SrMg2As2 [P-3m1]; LDA; calculated lowest direct band-gap energy E_dir 1.408 eV
Ba3MgGe2 [Ibam]; r²SCAN; calculated lowest direct band-gap energy E_dir 0.271 eV
Pt2SSe2Te [P2_1]; LDA; calculated lowest direct band-gap energy E_dir 1.085 eV
CuVO3 [Cm], (010) slab, 6.3 Å film; GGA-PBEsol; calculated lowest direct band-gap energy E_dir 0.372 eV
Cu2InAlS4 [I-42m], (100) slab, 13.5 Å film; WC; calculated lowest direct band-gap energy E_dir 0.835 eV
ZnHfN2 [R-3m], (11-20) slab, 9.9 Å film; r²SCAN; calculated lowest direct band-gap energy E_dir 1.882 eV
SrTlO2Br [P2_1/m], (010) slab, 6.5 Å film; HSE03; calculated lowest direct band-gap energy E_dir 3.239 eV
KCaAs [P4/nmm], (100) surface, 5.1 Å film; HSE03; calculated lowest direct band-gap energy E_dir 1.142 eV
PtAgO2 [C2/m]; r2SCAN+rVV10; calculated lowest direct band-gap energy E_dir 0.965 eV
Na3Tl2Br5 [C2/m], (100) slab, 18.9 Å film; HSE03+SOC; calculated lowest direct band-gap energy E_dir 3.654 eV
WMoS3Se [Pmc21]; rVV10; calculated lowest direct band-gap energy E_dir 1.399 eV
K2CdSnS4 [I-42m], (001) slab, 13.4 Å film; HSE; calculated lowest direct band-gap energy E_dir 1.136 eV
TiSnS3Se [Pm], nanosheet, 1 layer; HISS (remark: doubtful: the step to a band edge, which was taken from another method's bands, may not hold here); calculated lowest direct band-gap energy E_dir 1.624 eV
Sr2ZnNBi [P21/m], (010) surface, 6.3 Å film; HSE; calculated lowest direct band-gap energy E_dir 1.173 eV
MgZrSe2 [P6_3/mmc]; SG4; calculated lowest direct band-gap energy E_dir 0.830 eV
TlHBr2, (100) surface slab, about 7 Å thick (on the ordered crystal's own axes), with I for the outermost Br; HISS+SOC; calculated lowest direct band-gap energy E_dir 3.310 eV
zirconium(IV) sulfide, (001) surface slab, about 13 Å thick, with Te for the outermost S; HSE (remark: doubtful: the gap is so narrow that the bands may be crossed or inverted); calculated lowest direct band-gap energy E_dir 0.469 eV
Mg2Cd2S3Se [Cm], (010) surface, 6.2 Å film; PBEsol+D3(BJ); calculated lowest direct band-gap energy E_dir 2.329 eV
Rb4SSe [R-3m]; LAK; calculated lowest direct band-gap energy E_dir 2.278 eV
CdHg4Se2Te3 [R3m], (11-20) slab, 4.5 Å film; HSE; calculated lowest direct band-gap energy E_dir 2.011 eV
GaF3, (10-10) film, about 7 Å thick, with Br for the outermost F; TPSS; calculated lowest direct band-gap energy E_dir 3.836 eV
CdHg4S5 [Cm]; HSE; calculated lowest direct band-gap energy E_dir 0.678 eV
ScAgSe2 [P-3m1]; LDA; calculated lowest direct band-gap energy E_dir 1.124 eV
Cs2BaCd2Te4 [C2/m], (010) slab, 7.1 Å film; HSE12; calculated lowest direct band-gap energy E_dir 1.248 eV
Sr2BeP2 [Cmc2_1], (100) slab, 5.9 Å film; HSEsol+SOC; calculated lowest direct band-gap energy E_dir 1.524 eV
o-silicon diphosphide [Pnma], nanosheet, 3 layers; LDA; calculated lowest direct band-gap energy E_dir 1.212 eV [lab value: bulk SiP2 (orthorhombic layered, Pnma): smallest direct gap 2.26 eV (polarisation-resolved reflectance contrast)]
silver antimony disulfide [Pnma]; r²SCAN; calculated lowest direct band-gap energy E_dir 1.495 eV [lab value: AgSbS2 (miargyrite, monoclinic, Cc): band gap 1.72 eV (powder, diffuse reflectance spectroscopy)]
GaAlSeS [P3m1], nanosheet, 1 layer; N12-SX; calculated lowest direct band-gap energy E_dir 3.596 eV
Ba2SrAl2As4 [C2/m], (010) surface, 6.2 Å film; HSE12s; calculated lowest direct band-gap energy E_dir 0.739 eV
InBP2 [R3m], (11-20) slab, 7.3 Å film; HSE; calculated lowest direct band-gap energy E_dir 1.662 eV
CsIF [I4/mmm], (110) slab, 12.3 Å film; HSE; calculated lowest direct band-gap energy E_dir 3.305 eV
hafnium disulphide [Fd-3m], (001) slab, 10.2 Å film; HSE; calculated lowest direct band-gap energy E_dir 1.695 eV